HSE06 predicts that WMoSe4 in Ama2 has a computed VBM–CBM gap of 1.69 eV. Measurements on Mo0.5W0.5Se2 (monolayer, P63/mmc) find an optical gap of 1.57 eV (monolayer, 300 K, photoluminescence).

r2SCAN predicts that TlTiTe2 in P63/mmc has a computed VBM–CBM gap of 0.00 eV.

r2SCAN predicts that Ba2V2O7 in P-1, No. 2 has a computed VBM–CBM gap of 3.92 eV. In the lab, it shows a band gap of 3.09 eV (powder, UV-visible absorption edge).

r2SCAN+rVV10 gives Li3BiO4 in P42/mnm a computed VBM–CBM gap of 1.82 eV.

HSE06 predicts that ZnBe2N2 in R-3m, No. 166 has a computed VBM–CBM gap of 1.72 eV.

DD-r2SCANH with spin-orbit coupling predicts that ordered CaTe0.2S0.8 in R-3m, No. 166 has a computed VBM–CBM gap of 2.22 eV.

HSE06 predicts that Sr3MgHfN4 in Pnna has a computed VBM–CBM gap of 2.60 eV.

HSE06 gives SrMg2F6 in P-31m, No. 162 a computed VBM–CBM gap of 9.38 eV.